crystal & symmetry & case & method & remark & result & experimental value \\
\hline
trigonal Al$_6$N$_3$AsP$_2$ & P31m & - & PBEsol & - & volume per atom 15.3 Å3/atom & - \\
rhombohedral BiSbSeTe$_2$ & R3m & - & PBE+D3(BJ) & - & c$_{44}$ 34.22 GPa; VRH Poisson's ratio 0.243 & - \\
rhombohedral Ga$_4$C$_3$ & R$\bar{3}$m & (11$\bar{2}$0) facet, film 5.1 angstroms in thickness & PET-OMAD-S (machine-learned potential) & - & surface energy 1.50 J m-2 & - \\
PdCd3 & Pm-3m & Co substituting for Pd, 1 in 8 & PBE & doubtful: it includes the strain energy of another functional's geometry & substitutional energy 1.94 eV & - \\
orthorhombic Ta$_2$O$_5$ & Pmmn & (100) facet, film 9.6 angstroms in thickness & HSE06@PBE & - & calculated E$_g$ (direct) 4.366 eV & bulk Ta2O5 (Amm2): band gap = 4.0 eV (powder, diffuse reflectance) \\
Al$_5$GaInAs$_7$ & P1, triclinic & neutral interstitial arsenic, 28-atom host supercell, chemical potentials taken from the elemental phases & PBE & - & formation energy E$_f$ 2.95 eV & - \\
monoclinic VMo$_3$Te$_2$S$_6$ & Pm & - & rVV10 & - & volume per atom 20.7 Å3/atom & - \\
willemite-II Si$_3$N$_4$ & I$\bar{4}$3d & $\mathrm{C_{N}}$ center, 6.25% C substitution & PBEsol & - & calculated largest energy gap near the Fermi level 2.381 eV; calculated E$_{LUMO}$ − E$_{HOMO}$ 0.735 eV & undoped Si3N4 (amorphous): band gap = 5.0 eV (approximate value) \\